Calculated properties

Formula, Space group, System, experimental value, Method, Result
Cs₂PdPt₂S₄, "Fddd, orthorhombic", -, -, r2SCAN+rVV10, atomic volume 26 Å3/atom
LaPdCu₄, "Cmmm, orthorhombic", -, -, r²SCAN, enthalpy of formation -0.3 eV/atom
Zn MOF-74 with Zn on 3 of six sites and N on its rings, -, -, -, r2SCAN-D4, PH₃ binding energy (BE) 65.4 kJ/mol; density ρ 1.32 g/cc; D_i 11.2 Å; pore limiting diameter 11 Å
Na₂Al₂Si₃O₁₀, "P1̄, triclinic", -, Na2Al2Si3O10 (phase not stated): formation enthalpy -1242 kcal/mol (298 K), r²SCAN, enthalpy of formation -3.0 eV/atom
Ti₂Cd₂N, "P3̄m1, trigonal", -, -, r²SCAN, enthalpy of formation -0.9 eV/atom
NaLiMoO₄, "P4₁22, tetragonal", -, -, r²SCAN, atomic volume 12 Å3/atom
YMgGeCl, "P3m1, trigonal", -, -, r²SCAN, enthalpy of formation -1.2 eV/atom
ordered CsSe₀.₅S₀.₅, "Pmc2₁, orthorhombic", -, -, HSE06, calculated minimum vertical gap between the valence and conduction bands 2.62 eV
NbIO₆, "P2₁/c, monoclinic", -, -, r2SCAN+D4, enthalpy of formation -1.4 eV/atom
LiMgI₃, "P3̄1m, trigonal", (0001)-oriented surface, -, r2SCAN+rVV10, E_vac − E_VBM 6.0 eV
BaSc4Au3Pb, P4/nmm, -, -, r²SCAN, density ρ 8.34 g/cc; formation energy with respect to competing phases 12 meV per atom; atomisation energy per atom 4.26 eV/atom; electronic DOS g(E_F) 0.53 per eV per atom
NdCuO₂, "P6₃/mmc, hexagonal", -, -, "r2SCAN, with faces that a learned potential relaxed and DFT didn't", energy of formation of a 5 nm nanocrystal based on surface slabs optimised with an ML potential instead of DFT -2.313 eV/atom
"AlSb incorporating 30% GaSb and 10^20.35 beryllium atoms per cm³, grown at 700 °C with anion share 0.6 under a hydrogen pressure of 10^−3 bar and subsequently heat-treated at 350 °C", -, -, -, HSE (33% exact exchange) with PBEsol spin-orbit shift, acceptor ionisation energy 0.0242 eV
rosiaite (PbSb₂O₆), -, -, -, r2SCAN+rVV10, enthalpy of formation -1.6 eV/atom
ilmenite TiSnO₃, -, -, "band gap 1.82 eV (powder, diffuse reflectance)", G0W0 from r2SCAN, one-shot GW band gap 2.53 eV
ThRu₂B₂, "Fddd, orthorhombic", (101)-oriented surface, -, r²SCAN, workfunction 4.0 eV